Simulation summary

Zr3Nb2CN4 (Cm), point defect C_N (q = 0) (site 1 of 4), 30-site supercell, all Δμ = 0 relative to the elemental phases by DFT-HSE06 (remark: doubtful: it includes the strain energy of another functional's geometry) => ΔEf 1.0 eV
TaRuCo (P63/mmc), neutral Ta vacancy, 36-atom cell by AM05 => density of electronic states g(E) within roughly 0.4 eV on either side of the Fermi level 1.014 states/eV per atom, spin polarisation of the electronic states near the Fermi level -8.75 %, net spin magnetic moment per cell 2.698 μB, maximum local spin moment 0.983 μB
Ag2SeO4 (001) surface (Fddd), 15.7 Å thick layer by DFT-HSE06 => surface energy γ 0.3 J m⁻²
hafnium telluride Hf5Te4 (I4/m) by SG4 => density of electronic states g(E) within roughly 0.4 eV on either side of the Fermi level 0.579 states/eV per atom
intermetallic TaW4Mo (P-3m1), point defect V_W (q = 0) (next to 3 Ta and 5 W), 36-atom simulation cell by HSEsol => density of electronic states g(E) within roughly 0.4 eV on either side of the Fermi level 0.377 states/eV per atom
La2Au3AgSi4 (P-4m2), Pd substituting for Au (5-fold site), 1 in 12 by r²SCAN+SOC => density of electronic states g(E) within roughly 0.4 eV on either side of the Fermi level 0.319 states/eV per atom
Fe2Al (I4/mmm) by PET-OMat-S (machine-learned potential) => V/N 12 Å^3/atom
AuCu3-type UPb3 (Pm-3m), Ge substituting for Pb, 1 in 24 by DFT-PBEsol (remark: not the ground state) => ⟨d⟩ from the doped site to its 12 NNs 3.266 Å, relative variation of the volume per atom -1.171 %
MgHg3ZnTe5 (Cm), neutral Te vacancy (site 4 of 5), 30-atom cell, from the pure elements by DFT-PBEsol => ΔEf 3.2 eV
InPO4 (I4_1/amd), point defect Cd_In, 1-in-6 replacement by PET-OMat-S+D3(BJ) (machine-learned potential) => ΔE_sub 2.6 eV
intermetallic Ni3PdAu3In2 (Cm) by DFT-PBEsol => aggregate compressional wave velocity VP 3.940 km/s, S-wave velocity of the polycrystalline material 1.546 km/s, Debye temperature from elastic constants 211.1 K
silver gold indium telluride AgAuIn2Te8 (P-1) by OFR2 (remark: doubtful: it includes the strain energy of another functional's geometry) => enthalpy of formation -0.1 eV/atom
Pb3S2Se (C2/c) by DFT-PBEsol (remark: without LO-TO splitting) => top zone-centre optical mode 209 cm-1
YBO2Se (Cmc2_1) by DFT-HSE06 => cell length a 5.617 Å, b lattice parameter 16.58 Å, cell parameter along the c axis 4.172 Å, ρ 3.602 g/cc, average nearest-neighbor distance ⟨dNN⟩ 1.823 Å, minimum distance between any two atoms 1.320 Å [measured: a = 5.662, b = 16.586 Å (on the paper's own axes)]
DyNi4Cd (F-43m), In substituting for Cd, 1 in 4 by DFT-PBEsol (remark: not the ground state) => density of electronic states g(E) within roughly 0.4 eV on either side of the Fermi level 1.627 states/eV per atom, spin polarisation of the electronic states near the Fermi level -55.41 %, net spin magnetic moment per cell 20.73 μB, maximum local spin moment 4.826 μB
intermetallic Nb3Rh7 (C2/m) by DFT-PBEsol => Debye temperature from elastic constants 461.8 K
lead selenide PbSe (P6_3/mmc) by DFT-r2SCAN => V/N 30 Å^3/atom [measured: PbSe (Fm-3m): volume 28.71 Å³/atom (diffraction)]
Ca3RhIn3Ge2 (P-62m) by MACE-MPA-0 (machine-learned potential) => bulk elastic modulus 58 GPa
ε-FeSi-type NiSi by PBEsol+SOC => density of electronic states g(E) within roughly 0.4 eV on either side of the Fermi level 0.348 states/eV per atom
intermetallic Ti7Co3 (P6_3mc), point defect Ti_Co (q = 0), 40-atom simulation cell by DFT-PBEsol => density of electronic states g(E) within roughly 0.4 eV on either side of the Fermi level 1.231 states/eV per atom
ordered ZrTe0.5Se1.5 (Cm) by DFT-PBEsol => aggregate compressional wave velocity VP 4.346 km/s, S-wave velocity of the polycrystalline material 2.295 km/s, Debye temperature from elastic constants 273.0 K
Heusler LiRhGa2, point defect V_Rh (q = 0), 64-atom simulation cell by DFT-r2SCAN => density of electronic states g(E) within roughly 0.4 eV on either side of the Fermi level 0.332 states/eV per atom
Sc4Sb3Te (Cmmm) by DFT-PBEsol => density of electronic states g(E) within roughly 0.4 eV on either side of the Fermi level 0.344 states/eV per atom
Cu2CdGeS3Te (Cm), point defect P_S (site 1 of 2), 1-in-12 replacement by DFT-HSE06 => calculated widest gap in the density of states around EF 0.881 eV, calculated E_gap (HOMO-LUMO) 0.000 eV
chalcopyrite CuGaSe2, point defect Ru_Cu, 1-in-10 replacement by optB88-vdW => net spin magnetic moment per cell 2.928 μB, maximum local spin moment 1.773 μB
α-cristobalite GeO2, point defect Rh_Ge, 1-in-8 replacement by DFT-r2SCAN => net spin magnetic moment per cell 1.001 μB, maximum local spin moment 0.634 μB
RaPbTeO6 (P312) by HSE12s => electron effective mass m* 0.42 m₀
MnPd14Ag (P4/mmm), neutral Pd vacancy (site 1 of 5), 32-atom cell, from the pure elements by DFT-PBEsol => ΔEf 1.5 eV
titanium aluminum nitride TiAlN2 (I-42d), point defect Ti_Al (q = 0), 32-atom simulation cell by DFT (LDA) => density of electronic states g(E) within roughly 0.4 eV on either side of the Fermi level 0.465 states/eV per atom
Ni2AuZn, (100) film, about 8 Å thick (on the ordered crystal's own axes), with Cu for the outermost Au by DFT-HSE06 (remark: doubtful: the run may have ended in a false, metastable or unconverged electronic or spin state) => total magnetic moment per atom 0.2 μ_B/atom
intermetallic Sc3Cu2 (P4/mmm) by DFT-r2SCAN => V/N 19 Å^3/atom
double perovskite Ba2UZnO6, vanadium-on-U substitution, 1-in-4 replacement by GAM => maximum local spin moment 0.044 μB